According to r²SCAN, C49 HfSi2 has a lattice constant a of 3.656 Å, a lattice constant b of 14.59 Å, a lattice constant c of 3.642 Å, a density of 8.024 g/cm³ and a mean distance to the nearest neighbour of 2.554 Å. Experimentally, HfSi2 (Cmcm) has a = 3.677, b = 14.55, c = 3.649 Å (X-ray diffraction, on the paper's own axes) and a density of 8.03 g/cm³ (orthorhombic, theoretical (X-ray) density).
According to HSE, Cu2GaAlSe4 (I-4) has a lattice constant a of 5.644 Å, a lattice constant c of 11.07 Å, a density of 5.080 g/cm³, a mean distance to the nearest neighbour of 2.417 Å, a shortest distance from Se to its first shell of neighbours of 2.405 Å and a longest distance from Se to its first shell of neighbours of 2.442 Å.